TaSr3As3O in Pnma, orthorhombic
functional: DFT-HSE06
calculated smallest direct gap: 1.89 eV

SnGaAgS4 in I-4, tetragonal
functional: r2SCANh
calculated smallest direct gap: 2.64 eV
calculated fundamental gap including spin–orbit effects: 2.56 eV
density: 4.16 g/cc
E_hull (compound itself excluded from the hull): 23 meV per atom

TiSrN2 in P4/nmm, tetragonal
functional: DFT-HSE06
calculated smallest direct gap: 1.99 eV
calculated fundamental gap including spin–orbit effects: 1.97 eV
density: 4.72 g/cc
E_hull (compound itself excluded from the hull): -147 meV per atom
measured: band gap 1.63 eV (polycrystal, optical absorption edge)

TmTaO4 in P2/c
functional: DFT-HSE06
remark: 4f levels left out
calculated smallest direct gap: 6.10 eV

InZnAsTe in Pmn21, orthorhombic
functional: DFT-HSE06
calculated smallest direct gap: 1.24 eV

ordered ZnTe0.8Se0.2 in R3m, rhombohedral
functional: DFT-r2SCAN
calculated smallest direct gap: 1.16 eV

Cu2GaAlO4 in P-3m1
functional: DFT-HSE06
calculated smallest direct gap: 3.92 eV
density: 5.71 g/cc
E_hull (compound itself excluded from the hull): 10 meV per atom

AlCdSbTe in Cc, monoclinic
functional: HSEsol
calculated smallest direct gap: 1.76 eV
calculated fundamental gap including spin–orbit effects: 1.55 eV
density: 5.18 g/cc
E_hull (compound itself excluded from the hull): 40 meV per atom

AcCN2Cl in P21/m, monoclinic
functional: DFT-HSE06
calculated smallest direct gap: 5.44 eV
density: 5.79 g/cc
E_hull (compound itself excluded from the hull): -45 meV per atom

CdKAs in P4/nmm, tetragonal
functional: DFT-HSE06
calculated smallest direct gap: 0.90 eV

Gd2HgO4 in P-3m1
functional: DFT-HSE06
calculated smallest direct gap: 3.84 eV
calculated fundamental gap including spin–orbit effects: 3.62 eV

Na2SeO4 in Fddd
functional: DFT-HSE06
calculated smallest direct gap: 5.75 eV
calculated fundamental gap including spin–orbit effects: 5.70 eV
density: 3.18 g/cc
E_hull (compound itself excluded from the hull): -140 meV per atom
measured: density 3.213 g/cm³ (orthorhombic, 290.55 K)